Computed values

cubic hafnium(IV) nitride (I$\bar{4}$3d, No. 220), +1.5% strain applied along the [110] axis
functional: PET-MAD-S 1.6 (machine-learned potential)
remark: without LO-TO splitting
highest zone-center phonon: 672 cm-1

In2Al3As4Sb (R3m)
functional: PBEsol
lowest optical phonon at the zone centre (negative if imaginary): 34.91 cm⁻¹

RuB (P-6m2)
functional: r2SCAN
elastic Debye temperature: 699.6 K

CdZn2S3 (R3m)
functional: r2SCAN
formation energy: -0.89 eV/atom

Al$_2$TeSe$_4$ (I4/m, No. 87)
functional: PET-OMAD-S (machine-learned potential)
lowest optical phonon at the zone centre (negative if imaginary): 92.28 cm⁻¹

Rb$_2$AsOF$_5$ (I4mm, No. 107)
functional: HSE06+BSE
binding energy of the lowest direct exciton: 2.926 eV
energy of the lowest bright exciton: 2.550 eV

ZrAgZn$_2$ intermetallic (Fm$\bar{3}$m, No. 225)
functional: LDA
bulk modulus: 132 GPa

Ca2H2BrI (P4mm), on the lattice of Sr2H2BrI
functional: HSEsol
calculated band gap: 3.89 eV

TaV$_4$W intermetallic (F$\bar{4}$3m, No. 216)
functional: HSE03
volume: 14.3 Å³/atom

La$_2$CuAsS$_5$ (Ima2, No. 46)
functional: PBEsol
formation energy: -1.37 eV/atom

BaMnNiSbAs (C222$_1$, No. 20)
functional: vdW-DF-cx
magnetic moment: 0.60 μB/atom

yttrium tungsten nitride (Y$_2$WN$_4$) (Fddd, No. 70)
functional: PBEsol
transverse speed of sound in a polycrystal: 2.788 km/s
elastic Debye temperature: 381.0 K

ω-titanium
functional: r2SCAN
volume: 17.0 Å³/atom
experimental value: Ti (P63/mmc): volume = 17.66 Å³/atom (diffraction)

NaErSe2 (R-3m)
functional: r2SCAN
remark: without LO-TO splitting
highest zone-center phonon: 187 cm-1

CuGa$_7$ intermetallic (Fm$\bar{3}$m, No. 225), lattice fixed to that of AgGa$_7$
functional: PET-OMat-S (machine-learned potential)
remark: without LO-TO splitting
highest zone-center phonon: 134 cm-1

BeMgZn2S4 (P-42m)
functional: PBEsol
volume: 18.6 Å³/atom

wurtzite magnesium telluride (P6$_3$mc, No. 186), +1.5% (0001) biaxial strain, out-of-plane dimension fixed
functional: WC
remark: without LO-TO splitting
highest zone-center phonon: 251 cm-1

InGa2Al2N5 (R3m)
functional: HSE06
calculated smallest direct gap: 2.086 eV
hole mass (harmonic mean over directions): 0.648 m_e

Ti$_4$Mo intermetallic (R$\bar{3}$m, No. 166)
functional: r2SCAN
resistivity times mean free path, ρλ (along c): 14.29 10⁻¹⁶ Ω m²

MgZnSi$_2$P$_4$ (I$\bar{4}$, No. 82)
functional: PBEsol
bulk modulus: 84 GPa

KLi$_2$SbS$_4$ (I$\bar{4}$2m, No. 121)
functional: mBEEF
hole mass (harmonic mean over directions): 2.828 m_e

calcium magnesium sulfide (Ca$_2$MgS$_3$) (Cc, No. 9)
functional: PBEsol
formation energy: -1.72 eV/atom

Ti6PdPt (Pm-3), +2.25% biaxial strain in the (110) plane, other dimensions held
functional: PET-OMat-S (machine-learned potential)
remark: without LO-TO splitting
highest zone-center phonon: 305 cm-1

ZrPt2Ge3 (Pm)
functional: PET-OMat-S (machine-learned potential)
remark: doubtful: it relaxed to a cell whose proportions differ from the given one's by over 8%
shear modulus (Hill average): 21.48 GPa
Young's modulus (Hill average): 60.32 GPa
Poisson's ratio (Hill average): 0.404
longitudinal speed of sound in a polycrystal: 3.680 km/s
transverse speed of sound in a polycrystal: 1.478 km/s
elastic Debye temperature: 184.6 K

HfZrAu$_4$Cu$_2$Zn$_4$ (C2/m, No. 12)
functional: r2SCAN+SOC
volume: 16.2 Å³/atom

Hf3SnC (Pm-3m)
functional: optB88-vdW
bulk modulus: 145 GPa

RuIn$_3$ intermetallic (P4$_2$/mnm, No. 136), biaxially strained by +2.4% in the (110) plane
functional: PET-OMat-S (machine-learned potential)
volume: 23.8 Å³/atom

Sr$_2$AsCl (R$\bar{3}$m, No. 166), +3% (0001) biaxial strain, out-of-plane dimension fixed
functional: PBEsol
lowest optical phonon at the zone centre (negative if imaginary): 61.99 cm⁻¹

YPdAs (F-43m)
functional: TM
hole mass (harmonic mean over directions): 0.125 m_e

zirconium tungsten nitride (Zr$_3$WN$_4$) (Pmm2, No. 25)
functional: TM
remark: doubtful: it includes the strain energy of another functional's geometry
formation energy: -1.40 eV/atom

chromium nitride (Cr$_3$N) (P6$_3$22, No. 182)
functional: r2SCAN
formation energy: -0.08 eV/atom

YNbO4 (I41/amd)
functional: PBEsol
bulk modulus: 135 GPa